Computed values

zinc-blende mercury(II) telluride by GGA-PBEsol => a-axis lattice constant 6.518 Å, calculated density 7.874 g/cm3, mean nearest-neighbour (NN) spacing 2.822 Å, Te–neighbour distance averaged over the 4 closest atoms 2.822 Å; vs experimental value: a = 6.43 Å (300 K), density 8.12 g/cm³ (zincblende, 300 K)
Mo2SSe3 (P3m1) by PBE+D3(BJ) => calculated largest energy gap near the Fermi level 0.657 eV, calculated HOMO-LUMO gap 0.657 eV
Si6CGe5 (P3m1, #156), V_Ge^{0} center (site 4 of 5), 36 atoms per supercell by optB86b-vdW => average DOS within approximately ±0.4 eV of the Fermi level 0.228 states/eV per atom
ZrHfN2 (P-3m1, #164), V_Hf^{0} center (site 1 of 2), 36 atoms per supercell by GGA-PBEsol => average DOS within approximately ±0.4 eV of the Fermi level 0.273 states/eV per atom
Pt2Mo (Immm, #71) by GGA-PBE => average DOS within approximately ±0.2 eV of the Fermi level 0.648 states/eV per atom, avg. Fermi velocity vF 5.051 10⁵ m/s
MoTiS4 (Cm, #8), 2D form, 1 ML by PBE+D3(BJ) => work function Φ 6.1 eV
TaSi2 (tantalum disilicide) (P3212, #153), As_Si center, 1 in every 18 substituted by GGA-PBEsol => substitution energy 0.6 eV
ZrSi2 (zirconium disilicide) (Cmcm, #63) by SevenNet-0 (machine-learned potential) => mean atomic volume 17 Å³ per atom; vs experimental value: volume 16.71 Å³/atom (diffraction)
scheelite-type calcium selenate, Cd_Ca center, 1 in every 4 substituted by HSE06@PBE => calculated largest energy gap near the Fermi level 4.624 eV, calculated HOMO-LUMO gap 4.624 eV
Sb4Se3Te3 (P-1, #2), Pb_Sb center (site 2 of 2), 1 in every 12 substituted by LAK (remark: doubtful: it includes the strain energy of another functional's geometry) => substitution energy -0.7 eV
SnZrSSe3 (Cm, #8), 2D form, 2 layers thick by PBE+D3(BJ) (remark: doubtful) => work function Φ 5.9 eV
Sn2Ag (I4/mmm, #139), (110) surface plane, d_slab = 6.8 Å by PET-MAD-S 1.6 (machine-learned potential) => surface formation energy 0.5 J m-2
Bi3Se4 (R-3m), neutral Bi-on-Se antisite (3-fold site), 28-atom cell by r²SCAN+D3(BJ) => average DOS within approximately ±0.4 eV of the Fermi level 0.269 states/eV per atom
B2NP (Cm, #8) by GFN1-xTB (tight binding) => harmonic average of the effective mass of holes over crystal directions 0.433 m_0
WTiN (P3m1, #156) by GGA-PBE => average DOS within approximately ±0.4 eV of the Fermi level 0.459 states/eV per atom
InAlP2 (Pmn21) by HSE => calculated energy band gap 2.3 eV; vs experimental value: In0.5Al0.5P (zincblende random alloy, F-43m): smallest direct gap 2.6 eV (film, low-temperature optical absorption)